DFT results

1. InY3N in Pm-3m, no. 221, +0.75% biaxial strain parallel to (001): DFT (r2SCAN) resistivity at 300 K 26 μΩ cm
2. Pt2Zn2Ge in P-3m1: DFT (r2SCAN) resistivity at 300 K 18 μΩ cm
3. Pt2CuAl6 in P-3m1: DFT-PBEsol resistivity at 300 K 8 μΩ cm
4. Zr3C2 in R3m, no. 160: DFT-PBEsol resistivity at 300 K 39 μΩ cm
5. iridium (Ir), +0.8% [110] uniaxial strain: DFT (r2SCAN) resistivity at 300 K 5 μΩ cm [expt.: unstrained Ir (fcc, Fm-3m): resistivity 4.9 μΩ cm (298 K)]
6. Mg2Pd3Zn in P4/mmm: DFT-PBEsol resistivity at 300 K 4 μΩ cm
7. vanadium aluminum carbide MAX phase: DFT-PBEsol resistivity at 300 K 16 μΩ cm [expt.: resistivity 25 μΩ cm (300 K)]
8. NiLiMg2 in P4/mmm, no. 123: DFT-PBEsol resistivity at 300 K 14 μΩ cm